BiSe (Fm-3m): theory against experiment

Lattice constant a. Calculations give 6.162 Å with PBE, 6.126 Å with r2SCAN, 6.077 Å with PBE+D3(BJ) and 6.058 Å with PBEsol. In the lab it is 5.99 Å (halite, 298 K).

Volume. Calculations give 27.12 Å³/atom with LDA, 28.3 Å³/atom with r2SCAN+rVV10, 28.73 Å³/atom with r2SCAN, 28.05 Å³/atom with PBE+D3(BJ), 29.24 Å³/atom with PBE, 26.17 Å³/atom with GFN1-xTB (tight binding), 28.9 Å³/atom with MACE-MPA-0 (machine-learned potential), 28.85 Å³/atom with PET-MAD-S 1.6 (machine-learned potential), 27.98 Å³/atom with PBE+D4, 30.84 Å³/atom with LAK, 28.31 Å³/atom with HSE06, 28.87 Å³/atom with vdW-DF-C09, 27.91 Å³/atom with AM05 and 27.84 Å³/atom with PBEsol. Experiment gives 26.87 Å³/atom (diffraction).